We ran r²SCAN+rVV10 on LiTl11Sr12Br24Cl12 in Cm and found that its bulk modulus B is 22 GPa.

When RaAc11Sb4Te8 in Pmmm is calculated with r²SCAN+rVV10, the bulk modulus B is 53 GPa.

When ClPSi in R3m, rhombohedral is calculated with r²SCAN+rVV10, the bulk modulus B is 31 GPa.

When Ba4Cs3K3O12Ta2 in Cm, monoclinic is calculated with r²SCAN+rVV10, the bulk modulus B is 64 GPa.

When LaO6SbTi in P312, trigonal is calculated with r²SCAN, the bulk modulus B is 145 GPa.

We ran r²SCAN on L12 Al3Sc and found that its bulk modulus B is 94 GPa. When Al3Sc (Pm-3m) is measured, the bulk modulus is 91.5 GPa (L12 ordered cubic, 298 K).

We ran PBEsol on L12 NbZn3 in Pm-3m, cubic and found that its bulk modulus B is 140 GPa.

We ran r²SCAN+rVV10 on CsIn2SbSe2 in P-4m2, tetragonal and found that its bulk modulus B is 32 GPa.